Calculated properties

Al1 Pd2 Sr2 in Fdd2, orthorhombic by DFT (r2SCAN) => calculated band gap 0.0 eV
KBaFe2O6 in P4/mmm by DFT (r2SCAN) => magnetic moment 0.8 μB per atom
Mn3 O6 W1 in R3, rhombohedral by r²SCAN+U+rVV10 => largest atomic moment 4.17 μB, magnetisation 0.51 T, lead of parallel spins over the best other order -35 meV per magnetic atom; vs observed: ordered moment 4.4 μB (Ni3TeO6-type, for Mn, 5 K, neutron powder diffraction)
Li2CaHfO4 in C2/m by DFT-PBEsol => calculated least direct gap 3.97 eV
Al2 Li1 Ni1 in Fm-3m, cubic by DFT-PBE => magnetic moment 0.0 μB per atom
Mg2P2O7·2H2O in C2 by hybrid DFT (HSE06) => calculated band gap 7.5 eV
defect chalcopyrite CdIn<sub>2</sub>Te<sub>4</sub> by HSE06+D3 => volume 34 Å³ per atom; vs observed: volume 34.10 Å³/atom (diffraction)
Gd1 N5 Y1 Zr3 in R3m, rhombohedral by DFT (r2SCAN) => shear modulus 144 GPa, Young's modulus 355 GPa